- U-Ni-Cu compound UNiCu4 (#216): PBEsol G_H 70.10 GPa, VRH-averaged elastic modulus E 185.0 GPa, elastic stiffness c11 259.4 GPa, elastic stiffness c12 126.2 GPa, elastic stiffness c44 72.54 GPa, Poisson's ratio (Hill) 0.319
- NaO4Se (#2), on the lattice of NaSO4: PBEsol calculated minimum direct band gap 3.113 eV
- C12H8AuN5O3 (C2), +1.5% biaxial strain in the (001) plane: HSE06+D3(BJ) calculated minimum direct band gap 2.402 eV, hole effective mass m_h* harmonically averaged over directions 1.451 m₀
- Fe-Pt-Ni compound FePt3Ni12 (#123): MACE-MPA-0 (machine-learned potential) (remark: without LO-TO splitting) maximum zone-center phonon frequency (no LO-TO splitting) 251 1/cm
- Ga4GeSb2Se (#121): vdW-DF2 lowest zone-centre optic mode frequency (negative when imaginary) 51.21 1/cm
- Ag-Cu compound Ag7Cu (#65): r2SCAN enthalpy of formation 0.04 eV atom⁻¹
- CaMgO4 (P21/c): N12-SX calculated band gap 6.09 eV
- CIN (#59): SevenNet-l3i5+D3(BJ) (machine-learned potential) (remark: doubtful: it relaxed to a cell whose proportions differ from the given one's by over 8%) lowest zone-centre optic mode frequency (negative when imaginary) 33.88 1/cm
- AlNO8Sc4Si (#14): HSE06 enthalpy of formation -3.24 eV atom⁻¹
- La2Y3LuO9 (lanthanum yttrium lutetium oxide) (#156): PBEsol hole effective mass m_h* harmonically averaged over directions 6.447 m₀
- La-Fe-Al compound LaFe4Al8 (#139), no spin: LAK (remark: doubtful: it includes the strain energy of another functional's geometry) total energy with respect to the ferromagnetically initialised solution 816.7 meV per Fe atom
- Ca2PbCl6 (calcium lead chloride) (#162): HSE06+D3 elastic stiffness c33 13.63 GPa, elastic stiffness c44 3.46 GPa, Poisson's ratio (Hill) 0.279
- V2Si (vanadium silicide) (#140), on the lattice of Ta2Si: AM05 DOS near E_F (about ±0.2 eV) 1.208 states/eV per atom
- Hf2ZrVN4 (Pmmm), at 12 GPa: MACE-MPA-0 (machine-learned potential) volume per atom 10.8 Å^3/atom
- Nb-Au compound Nb3Au2 (#139), -1.5% uniaxial strain along [001]: OFR2 volume per atom 17.3 Å^3/atom; vs lab value: unstrained Nb3Au2 (I4/mmm): volume = 17.34 Å³/atom (diffraction)
- ZrTa3C4 (zirconium tantalum carbide) (#12), -1.6% uniaxial strain along [100]: r2SCAN lattice parameter a 10.44 angstrom, lattice constant b 3.210 angstrom, cell parameter along the c axis 5.556 angstrom, D_calc 12.35 g cm⁻³, average nearest-neighbour interatomic distance 2.230 angstrom, shortest center-to-vertex distance in the Zr coordination polyhedron 2.299 angstrom